Within PBEsol, YAu$_2$Sn (Fm$\bar{3}$m) is found to have a D$_{calc}$ of 12.03 g/cm^3, an average nearest-neighbor distance of 2.999 Å, a length of lattice vector a of 6.926 Å and a mean bond length between the Au site and its 8 nearest neighbours of 2.999 Å.
As measured, Sr2N (R-3m) has a density of 3.547 g/cm³ (X-ray) and a = 3.857, c = 20.696 Å (anti-CdCl2 type, neutron powder diffraction). Within PBEsol, Sr2N (R-3m) is found to have a D$_{calc}$ of 3.652 g/cm^3, an average nearest-neighbor distance of 2.582 Å, a length of lattice vector a of 3.798 Å, a unit cell dimension c of 20.66 Å and a mean bond length between the Sr site and its 3 nearest neighbours of 2.582 Å.
Within r2SCAN, vacancy-ordered double perovskite cesium hexachlorostannate (Fm$\bar{3}$m) (-0.5% biaxial strain parallel to (001)) is found to have a D$_{calc}$ of 3.487 g/cm^3, an average nearest-neighbor distance of 2.727 Å, a shortest bond length from Cs to its first coordination sphere of 3.683 Å, a distance from Cs to its farthest first-shell neighbor of 3.700 Å and a strain perpendicular to the (001) plane of 0.481 %.
MgPt (P$\bar{6}$m2) was studied in PBEsol, where its D$_{calc}$ equals 11.52 g/cm^3, its average nearest-neighbor distance equals 2.709 Å, its length of lattice vector a equals 2.941 Å, its unit cell dimension c equals 4.221 Å and its mean bond length between the Mg site and its 12 nearest neighbours equals 2.825 Å.
Experimentally, InN (P63mc) has a density of 6.88 g/cm³ (hexagonal, 298 K) and a = 3.533, c = 5.693 Å (300 K). Within PBEsol, InN (indium nitride) is found to have a D$_{calc}$ of 6.946 g/cm^3, an average nearest-neighbor distance of 2.153 Å, a length of lattice vector a of 3.531 Å, a unit cell dimension c of 5.703 Å and a mean bond length between the In site and its 4 nearest neighbours of 2.155 Å.
Experiment gives Ba2InNbO6 (Fm-3m) a = 8.282 Å (diffraction). Within r2SCAN, double perovskite barium indium niobate is found to have a D$_{calc}$ of 6.692 g/cm^3, an average nearest-neighbor distance of 2.198 Å, a length of lattice vector a of 8.311 Å and a mean bond length between the Nb site and its 6 nearest neighbours of 1.991 Å.
Au2PdIn (P3m1) was studied in PBEsol, where its D$_{calc}$ equals 14.60 g/cm^3, its average nearest-neighbor distance equals 2.768 Å, its length of lattice vector a equals 3.030 Å, its unit cell dimension c equals 8.799 Å and its mean bond length between the Pd site and its 12 nearest neighbours equals 2.891 Å.
Within PBEsol, Al$_3$P$_2$N (P3m1) is found to have a D$_{calc}$ of 2.579 g/cm^3, an average nearest-neighbor distance of 2.131 Å, a length of lattice vector a of 3.604 Å, a unit cell dimension c of 8.978 Å and a mean bond length between the N site and its 4 nearest neighbours of 2.078 Å.
Within PBEsol, RuMg (P-6m2) is found to have a D$_{calc}$ of 6.960 g/cm^3, an average nearest-neighbor distance of 2.730 Å, a length of lattice vector a of 2.802 Å, a unit cell dimension c of 4.398 Å and a mean bond length between the Mg site and its 12 nearest neighbours of 2.766 Å.
Measurements on unstrained AuIn2 (Fm-3m) find a density of 10.3 g/cm³. fluorite-type AuIn$_2$ (uniaxial strain ε = +1% along [110]) was studied in PBEsol, where its D$_{calc}$ equals 10.12 g/cm^3, its average nearest-neighbor distance equals 2.827 Å, its shortest bond length from In to its first coordination sphere equals 2.827 Å, its distance from In to its farthest first-shell neighbor equals 2.839 Å and its average lateral strain equals -0.318 %.
HfTiCN (P4/mmm) was studied in PBEsol, where its D$_{calc}$ equals 9.730 g/cm^3, its average nearest-neighbor distance equals 2.201 Å, its length of lattice vector a equals 3.113 Å, its unit cell dimension c equals 4.445 Å and its mean bond length between the Ti site and its 6 nearest neighbours equals 2.208 Å.
GaAl$_2$SbAs$_2$ (I$\bar{4}$m2) was studied in PBEsol, where its D$_{calc}$ equals 4.391 g/cm^3, its average nearest-neighbor distance equals 2.507 Å, its length of lattice vector a equals 4.132 Å, its unit cell dimension c equals 17.51 Å and its mean bond length between the Sb site and its 4 nearest neighbours equals 2.623 Å.
Within PBEsol, Zr4C3N (Pm-3m) is found to have a D$_{calc}$ of 6.883 g/cm^3, an average nearest-neighbor distance of 2.322 Å, a length of lattice vector a of 4.643 Å, an avg. distance from C to its 6 NNs of 2.322 Å and an avg. distance from N to its 6 NNs of 2.322 Å.
In experiments on Nb3Ir (Pm-3n), the density is 11.52 g/cm³ and a = 5.131 Å (A15, 298 K). Nb3Ir (Pm-3n) was studied in r2SCAN, where its D$_{calc}$ equals 11.47 g/cm^3, its average nearest-neighbor distance equals 2.649 Å, its length of lattice vector a equals 5.147 Å and its mean bond length between the Ir site and its 12 nearest neighbours equals 2.877 Å.
ScAuAl (P63mc) was studied in r2SCAN, where its D$_{calc}$ equals 8.105 g/cm^3, its average nearest-neighbor distance equals 2.693 Å, its length of lattice vector a equals 4.424 Å, its unit cell dimension c equals 6.500 Å and its mean bond length between the Al site and its 10 nearest neighbours equals 2.886 Å.
As measured, GaBO3 (R-3c) has a = 4.566, c = 14.176 Å (single crystal, 100 K, single-crystal X-ray diffraction). Within PBEsol, calcite-type gallium borate is found to have a D$_{calc}$ of 4.952 g/cm^3, an average nearest-neighbor distance of 1.505 Å, a length of lattice vector a of 4.590 Å, a unit cell dimension c of 14.17 Å and a mean bond length between the Ga site and its 6 nearest neighbours of 1.996 Å.